Calculated properties

Crystal; Symmetry; Case; Theory; Remark; Result; experimental value
SnSi11; C222; (001) in-plane biaxial strain of +1.5%; GFN1-xTB (tight binding); -; "density of states within about 0.4 eV of the Fermi level 0.514 states/eV per atom; energy relative to the unstrained cell 5.925 meV/atom; mean in-plane stress, positive in tension 3.513 GPa"; -
NiTi5BSi2; Amm2; (001) in-plane biaxial strain of +1%; WC; -; "density of states within about 0.2 eV of the Fermi level 0.949 states/eV per atom; energy relative to the unstrained cell 2.618 meV/atom; mean in-plane stress, positive in tension 2.979 GPa"; -
VTiBe4; F-43m; (110) in-plane biaxial strain of +1.6%; CHGNet 0.3.0 (machine-learned potential); -; "energy relative to the unstrained cell 3.946 meV/atom; mean in-plane stress, positive in tension 3.724 GPa"; -
orthorhombic NiTiSi; Pnma; -; PET-MAD-S 1.6 (machine-learned potential); -; volume 13 Å³ per atom; volume 13.19 Å³/atom (diffraction)
ZrHfN2; P4/mmm; -; DFT (PBE); without LO-TO splitting; top optical phonon 492 cm⁻¹; -
Ge; P63/mmc; -; r2SCAN meta-GGA; -; volume 19 Å³ per atom; Ge (Fd-3m): volume 22.63 Å³/atom (298 K, diffraction)
rock-salt VO; -; -; DFT (PBEsol); "not the ground state; doubtful; without LO-TO splitting"; top optical phonon 243 cm⁻¹; -
PdAgCu2; P4/mmm; -0.75% biaxial strain in the (001) plane; SevenNet-0 (machine-learned potential); -; "energy relative to the unstrained cell 0.361 meV/atom; mean in-plane stress, positive in tension -0.553 GPa"; -